Computed values

Crystal & Space group & Case & Theory & Volume per atom [Å^3/atom] & measured \\
\hline
PbTiO$_{3}$ & Amm2 & - & DFT-r2SCAN & 12.6 & PbTiO3 (P4mm): volume 12.66 Å³/atom (90 K, diffraction) \\
SnSSe & Cc & ε_[010] = -1.6%, uniaxial & MACE-MPA-0 (machine-learned potential) & 31.0 & - \\
GaAl$_{3}$O$_{6}$ & R$\bar{3}$ & - & CHGNet 0.3.0 (machine-learned potential) & 9.7 & - \\
HfZrS$_{4}$ & P$\bar{3}$m1 & - & r2SCAN+rVV10 & 22.5 & - \\
rutile HfO$_{2}$ & P4$_{2}$/mnm & - & CHGNet 0.3.0 (machine-learned potential) & 12.7 & HfO2 (P21/c): volume 11.53 Å³/atom (diffraction) \\
SrTi$_{2}$PbO$_{6}$ & P4/mmm & 2 GPa & PET-OMAD-S (machine-learned potential) & 11.8 & - \\
LuTaO$_{4}$ & Cmmm & - & DFT-PBE & 13.0 & LuTaO4 (P2/c): volume 11.92 Å³/atom (diffraction) \\
BiSb$_{3}$Pb$_{4}$O$_{14}$ & R$\bar{3}$m & - & MACE-MPA-0+D3(BJ) (machine-learned potential) & 14.5 & - \\